DFT results

Crystal  Symmetry  Method  Calculated smallest direct gap [eV]  lab value
Pb2CuIn3Se7  Cm  HSE06 hybrid DFT  1.42  -
Cs4MoO5  I4  HSE06 hybrid DFT  4.42  -
SrNpN3  Ibam  HSE06 hybrid DFT  1.30  -
Cs2LiYCl6 (CLYC)  P-3m1  HSE06 hybrid DFT  6.36  Cs2LiYCl6 (Fm-3m): band gap = 7.5 eV (estimate from optical spectroscopy)
CsAlSiS4  C2  HSE06 hybrid DFT  4.91  -
RbVMoO6  P1  r2SCAN meta-GGA  2.64  -
CsGaI4  I41/a  r2SCAN+rVV10  2.78  -
Cs3KHBr5  P-62m  HSE06 hybrid DFT  5.67  -